First-principles data

zinc-blende InP, (001) in-plane biaxial strain of -1% by PET-OMat-S (machine-learned potential) -> atomic volume 26.2 A^3/atom [measured: unstrained InP (F-43m): volume 25.41 Å³/atom (diffraction)]
Ru2Co2PtSi10 (space group R3m) by DFT-PBEsol -> theoretical band-gap energy 0.00 eV
Ba4Zn2AsPBi2 (space group #8), (001) in-plane biaxial strain of +1.5% by DFT-PBE -> atomic volume 34.9 A^3/atom
Ni5Cd4Ga (space group #83) by DFT-PBEsol -> average DOS within approximately ±0.2 eV of the Fermi level 0.591 states/eV per atom
MgZn3O4 (space group #8), (100) in-plane biaxial strain of -1.2% by DFT-PBE -> theoretical min. direct gap 1.336 eV [measured: MgZn3O4 (alloy, P63mc): band gap 3.83 eV (film, optical absorption)]
Ni3GeSi (space group Cmcm) by DFT-PBEsol -> atomic volume 12.2 A^3/atom
SnSiGe2 (space group #160), (0001) in-plane biaxial strain of +2% by DFT-PBE -> a-axis lattice constant 4.259 Å, unit-cell parameter c 20.37 Å, mass density 4.546 g/cm³, mean distance to the closest neighbouring atom 2.513 Å, shortest Si–neighbor distance in the first coordination shell 2.426 Å, longest Si bond length in the first coordination shell 2.561 Å
CuAu-ordered InGaSb2, +1.8% shear deformation between [100] and [001] by MACE-MPA-0 (machine-learned potential) (remark: without LO-TO splitting) -> highest phonon wavenumber at q = 0 (without LO–TO splitting) 193 cm-1
ZnSc2O4 (space group Fd-3m) by DFT (LDA) -> effective mass of electrons 0.42 m0
AlSc2N3 (space group #71), at p = 6 GPa by vdW-DF -> theoretical band-gap energy 0.58 eV
Ga3AlO6 (space group Cm) by PBE+D3(BJ) -> theoretical min. direct gap 2.803 eV [measured: Al0.5Ga1.5O3 (alloy, monoclinic beta, C2/m): band gap 5.15 eV (film, XPS energy loss onset)]
AlIn3As4 (space group P-43m), on the lattice of AlIn3P4 by DFT-r2SCAN -> frequency of the lowest Γ-point optical mode (negative values denote imaginary frequencies) 36.52 cm-1
AlPO4 (space group #82), +2% biaxial strain in (001), no Poisson relaxation by DFT-PBEsol -> theoretical band-gap energy 5.66 eV [measured: unstrained AlPO4 (phase not stated): optical gap 8.1 eV]
VFeCoGe (space group #216), -0.75% axial strain in the [111] direction by DFT-PBE -> a-axis lattice constant 5.755 Å, mass density 8.307 g/cm³, mean distance to the closest neighbouring atom 2.472 Å, shortest Ge–neighbor distance in the first coordination shell 2.474 Å, longest Ge bond length in the first coordination shell 2.498 Å, mean strain normal to the load axis 0.212 %
Cs2HfVBr6 (space group #164) by DFT-r2SCAN -> magnetization M 0.10 μ_B/atom
ZrNbN2 (space group #187), +1% biaxial strain in (0001), no Poisson relaxation by MACE-MPA-0 (machine-learned potential) -> strain energy 4.940 meV per atom, mean biaxial stress (tension positive) 6.796 GPa
GeSi5N8 (space group Pm) by MACE-MPA-0 (machine-learned potential) -> atomic volume 10.9 A^3/atom
B2 HfCo by DFT-PBEsol -> magnetization M 0.34 μ_B/atom
Pt2Pd2GeSi (space group #47) by DFT-PBEsol -> average DOS within approximately ±0.2 eV of the Fermi level 0.304 states/eV per atom
Pb2HfTiO6 (space group #123), lattice fixed to that of Pb2HfZrO6 by revPBE -> effective mass of electrons 0.84 m0
LaAl2NbO7 (space group #63) by optB88-vdW (remark: doubtful: it includes the strain energy of another functional's geometry) -> heat of formation -3.21 eV/atom
InGaAlSb3 (space group Cm) by PET-OMAD-S+D3(BJ) (machine-learned potential) -> Voigt–Reuss–Hill shear modulus 23.83 GPa, E_VRH 62.01 GPa, ν (Hill average) 0.301, empirical Vickers hardness estimate 3.598 GPa, speed of sound (longitudinal, polycrystalline) 3.937 km s⁻¹, polycrystalline transverse sound velocity 2.100 km s⁻¹
Sr2HfSnO6 (space group #123) by DFT-PBEsol -> theoretical min. direct gap 3.700 eV
Ba3TaTi2O9 (space group #123), -3% axial strain in the [100] direction by DFT-PBE -> magnetization M 0.03 μ_B/atom